First-principles data

We ran PBEsol on HfO2 in P3121 and found that its lattice parameter a is 6.128 angstrom, its c lattice constant is 6.728 angstrom, its density ρ is 4.793 g/cm3, its average nearest-neighbor distance is 1.936 angstrom, its minimum distance from O to its nearest neighbors is 1.936 angstrom and its longest O bond length in the first coordination shell is 1.936 angstrom. When HfO2 (phase not stated) is measured, the density is 10.2 g/cm³. When Ca2AsCl in P3m1, trigonal (biaxially strained by +1.5% in the (0001) plane) is calculated with PBEsol, the lattice parameter a is 4.377 angstrom, the c lattice constant is 7.154 angstrom, the density ρ is 2.665 g/cm3, the average nearest-neighbor distance is 2.818 angstrom, the minimum distance from As to its nearest neighbors is 2.845 angstrom and the longest As bond length in the first coordination shell is 2.962 angstrom. When InCuO in C2/c (at 8 GPa) is calculated with r2SCAN, the lattice parameter a is 6.618 angstrom, the cell length b is 5.756 angstrom, the c lattice constant is 10.66 angstrom, the density ρ is 6.859 g/cm3, the average nearest-neighbor distance is 1.978 angstrom and the minimum distance from In to its nearest neighbors is 2.249 angstrom. When SbAgSn2Al2 in P-6m2, hexagonal (pressurized to 1.5 GPa) is calculated with PBE, the lattice parameter a is 4.943 angstrom, the c lattice constant is 6.372 angstrom, the density ρ is 6.415 g/cm3, the average nearest-neighbor distance is 2.898 angstrom, the minimum distance from Sb to its nearest neighbors is 2.854 angstrom and the longest Sb bond length in the first coordination shell is 3.318 angstrom. When Si clathrate VIII (pressurized to 1.5 GPa) is calculated with PBE, the lattice parameter a is 10.04 angstrom, the density ρ is 2.119 g/cm3, the average nearest-neighbor distance is 2.342 angstrom, the minimum distance from Si to its nearest neighbors is 2.335 angstrom, the longest Si bond length in the first coordination shell is 2.402 angstrom and the volumetric change is -1.791 %. In the lab, Si (cubic, Fd-3m) at ambient pressure shows a density of 2.33 g/cm³ (298 K). We ran PBE+D3(BJ) on GaBNAs in P-6m2 and found that its lattice parameter a is 3.295 angstrom, its c lattice constant is 7.150 angstrom, its density ρ is 4.187 g/cm3 and its average nearest-neighbor distance is 1.902 angstrom. We ran r2SCAN on AlScLu2O6 in I4/m, tetragonal (pressurized to 6 GPa) and found that its lattice parameter a is 5.304 angstrom, its c lattice constant is 7.566 angstrom, its density ρ is 8.081 g/cm3, its average nearest-neighbor distance is 1.950 angstrom, its minimum distance from O to its nearest neighbors is 1.805 angstrom and its longest O bond length in the first coordination shell is 2.295 angstrom. We ran PBE on Zr3CN in R3c, rhombohedral (biaxially strained by +1.2% in the (0001) plane) and found that its lattice parameter a is 5.781 angstrom, its c lattice constant is 15.84 angstrom, its density ρ is 6.513 g/cm3, its average nearest-neighbor distance is 2.296 angstrom, its minimum distance from Zr to its nearest neighbors is 2.291 angstrom and its longest Zr bond length in the first coordination shell is 2.350 angstrom. When ordered Ge0.4Si0.6O2 in C2, monoclinic (biaxially strained by +1% in the (001) plane) is calculated with PBE, the lattice parameter a is 10.67 angstrom, the cell length b is 10.37 angstrom, the c lattice constant is 7.968 angstrom, the density ρ is 1.922 g/cm3, the average nearest-neighbor distance is 1.658 angstrom and the minimum distance from Si to its nearest neighbors is 1.623 angstrom. When spinel Cr2CdS4 (spin-restricted) is calculated with PBEsol, the lattice parameter a is 9.933 angstrom, the density ρ is 4.671 g/cm3 and the average nearest-neighbor distance is 2.347 angstrom. Measurements on Cr2CdS4 (cubic spinel, Fd-3m) find a = 10.247 Å (300 K, X-ray diffraction). Measurements on Cr2CdS4 (spinel, Fd-3m) find a density of 4.259 g/cm³ (theoretical density of fully dense material). We ran PBE on W2Mo in Fmmm and found that its lattice parameter a is 3.175 angstrom, its cell length b is 4.497 angstrom, its c lattice constant is 13.49 angstrom, its density ρ is 15.99 g/cm3 and its average nearest-neighbor distance is 2.749 angstrom. When GaP in R-3m, rhombohedral is calculated with PBEsol, the lattice parameter a is 3.827 angstrom, the c lattice constant is 19.07 angstrom, the density ρ is 4.148 g/cm3, the average nearest-neighbor distance is 2.286 angstrom and the minimum distance from Ga to any other atom is 2.368 angstrom. When GaP (zincblende, F-43m) is measured, the density is 4.13 g/cm³ (300 K). When PtZrS4 in P2/m, monoclinic is calculated with PBE+D3(BJ), the lattice parameter a is 5.626 angstrom, the cell length b is 3.611 angstrom, the c lattice constant is 5.832 angstrom, the density ρ is 5.817 g/cm3, the average nearest-neighbor distance is 2.451 angstrom and the interaxial angle β in the conventional cell is 92.91 deg. We ran PBE+D3(BJ) on InGa3Se4 in P3m1 and found that its lattice parameter a is 3.837 angstrom, its c lattice constant is 16.06 angstrom, its density ρ is 5.189 g/cm3, its average nearest-neighbor distance is 2.517 angstrom, its minimum distance from Se to its nearest neighbors is 2.498 angstrom and its longest Se bond length in the first coordination shell is 2.616 angstrom. We ran PBE on ordered Cd0.5Zn0.5Se0.5Te0.5 in P3m1, trigonal and found that its lattice parameter a is 4.361 angstrom, its c lattice constant is 7.150 angstrom, its density ρ is 5.419 g/cm3, its average nearest-neighbor distance is 2.582 angstrom, its minimum distance from Zn to its nearest neighbors is 2.487 angstrom and its longest Zn bond length in the first coordination shell is 2.673 angstrom. When thiospinel Co2NiS4 is calculated with PBEsol, the lattice parameter a is 9.197 angstrom, the density ρ is 5.205 g/cm3 and the average nearest-neighbor distance is 2.160 angstrom. As measured, it has a = 9.387 Å (X-ray powder diffraction). When ScGaN2 in P-4m2 is calculated with PBEsol, the lattice parameter a is 3.310 angstrom, the c lattice constant is 4.676 angstrom, the density ρ is 4.626 g/cm3, the average nearest-neighbor distance is 2.005 angstrom, the minimum distance from Sc to its nearest neighbors is 2.071 angstrom and the longest Sc bond length in the first coordination shell is 2.071 angstrom. When Zr2WNbSe8 in P3m1, trigonal (pressurized to 6 GPa) is calculated with PBE+D3(BJ), the lattice parameter a is 3.421 angstrom, the c lattice constant is 24.02 angstrom, the density ρ is 7.442 g/cm3, the average nearest-neighbor distance is 2.597 angstrom and the average Zr-site bond length (6 nearest neighbors) is 2.631 angstrom. We ran PBEsol on TaNb2VO10 in Pm (-1.5% uniaxial strain along [100]) and found that its lattice parameter a is 3.866 angstrom, its cell length b is 3.780 angstrom, its c lattice constant is 12.70 angstrom, its density ρ is 5.172 g/cm3, its average nearest-neighbor distance is 1.835 angstrom and its minimum distance from Ta to its nearest neighbors is 1.891 angstrom. When TlFe3Te3 in P6_3/m, hexagonal is calculated with PBEsol, the lattice parameter a is 9.190 angstrom, the c lattice constant is 4.147 angstrom, the density ρ is 8.264 g/cm3 and the average nearest-neighbor distance is 2.671 angstrom. When it is measured, a = 9.35, c = 4.223 Å (diffraction). We ran PBEsol on ordered AlP0.25As0.75 in Amm2, orthorhombic (biaxially strained by -0.8% in the (001) plane) and found that its lattice parameter a is 3.953 angstrom, its cell length b is 7.902 angstrom, its c lattice constant is 11.35 angstrom, its density ρ is 3.408 g/cm3, its average nearest-neighbor distance is 2.413 angstrom and its minimum distance from Al to its nearest neighbors is 2.387 angstrom. When V2SrK2O7 in I4/mmm, tetragonal is calculated with PBE+U, the lattice parameter a is 3.858 angstrom and the c lattice constant is 21.39 angstrom. When CsFeS2 in Immm (+1.5% biaxial strain in the (001) plane) is calculated with PBE, the lattice parameter a is 5.407 angstrom, the cell length b is 7.328 angstrom, the c lattice constant is 12.34 angstrom, the density ρ is 3.437 g/cm3, the average nearest-neighbor distance is 2.548 angstrom and the minimum distance from Fe to its nearest neighbors is 2.216 angstrom. Measurements on CsFeS2 (Immm) find a = 5.42, b = 7.13, c = 11.92 Å (diffraction, on the paper's own axes). Measurements on unstrained CsFeS2 (Immm) find a density of 3.64 g/cm³ (X-ray density, X-ray diffraction). When Ga3B3N4P2 in P-6m2, hexagonal is calculated with rev-vdW-DF2, the lattice parameter a is 3.222 angstrom, the c lattice constant is 20.41 angstrom, the density ρ is 3.254 g/cm3 and the average nearest-neighbor distance is 1.860 angstrom. We ran PBE on FeCoB2 in P21/m (+0.8% biaxial strain in the (001) plane) and found that its lattice parameter a is 3.992 angstrom, its cell length b is 3.033 angstrom, its c lattice constant is 5.225 angstrom, its density ρ is 7.162 g/cm3, its average nearest-neighbor distance is 1.963 angstrom and its minimum distance from B to its nearest neighbors is 1.820 angstrom. We ran PBEsol on Ga2S2Te in I41md (at 2 GPa) and found that its lattice parameter a is 6.933 angstrom, its c lattice constant is 9.924 angstrom, its density ρ is 4.612 g/cm3, its average nearest-neighbor distance is 2.344 angstrom, its minimum distance from S to its nearest neighbors is 2.292 angstrom and its longest S bond length in the first coordination shell is 2.340 angstrom. We ran PBEsol on ordered Mg0.25Cd0.25Zn0.5O in P3m1, trigonal (under uniaxial strain of -2% in the [1-100] direction) and found that its lattice parameter a is 3.270 angstrom, its c lattice constant is 21.79 angstrom, its density ρ is 5.377 g/cm3, its average nearest-neighbor distance is 1.988 angstrom, its minimum distance from Mg to its nearest neighbors is 1.956 angstrom and its longest Mg bond length in the first coordination shell is 1.991 angstrom. When ordered W0.5Mo0.5Al5 in P312, trigonal is calculated with PBE, the lattice parameter a is 4.916 angstrom, the c lattice constant is 8.886 angstrom, the density ρ is 4.908 g/cm3, the average nearest-neighbor distance is 2.755 angstrom, the minimum distance from Mo to its nearest neighbors is 2.751 angstrom and the longest Mo bond length in the first coordination shell is 2.838 angstrom. When ReMo3S8 in Pmm2, orthorhombic (biaxially strained by -1% in the (010) plane) is calculated with PBE+D3(BJ), the lattice parameter a is 3.102 angstrom, the cell length b is 12.12 angstrom, the c lattice constant is 5.397 angstrom, the density ρ is 5.979 g/cm3, the average nearest-neighbor distance is 2.388 angstrom and the minimum distance from S to its nearest neighbors is 2.368 angstrom. We ran PBE on PtNi in P3m1, trigonal (biaxially strained by -0.8% in the (11-20) plane) and found that its lattice parameter a is 2.696 angstrom, its c lattice constant is 12.75 angstrom, its density ρ is 15.64 g/cm3, its average nearest-neighbor distance is 2.554 angstrom, its minimum distance from Ni to its nearest neighbors is 2.439 angstrom and its longest Ni bond length in the first coordination shell is 2.726 angstrom. We ran PBE on hexagonal WC in P-6m2 (-3% biaxial strain in the (0001) plane) and found that its lattice parameter a is 2.836 angstrom, its c lattice constant is 2.884 angstrom, its density ρ is 16.19 g/cm3, its average nearest-neighbor distance is 2.182 angstrom, its minimum distance from W to its nearest neighbors is 2.182 angstrom and its longest W bond length in the first coordination shell is 2.182 angstrom. Experiment gives unstrained WC (hexagonal, P-6m2) a = 2.9, c = 2.8 Å and a density of 15.77 g/cm³ (theoretical). We ran PBEsol on ordered Ga1.5Al0.5O3 in Cm, monoclinic (biaxially strained by -0.5% in the (010) plane) and found that its lattice parameter a is 12.09 angstrom, its cell length b is 3.015 angstrom, its c lattice constant is 5.746 angstrom, its density ρ is 5.429 g/cm3, its average nearest-neighbor distance is 1.852 angstrom and its minimum distance from O to its nearest neighbors is 1.828 angstrom.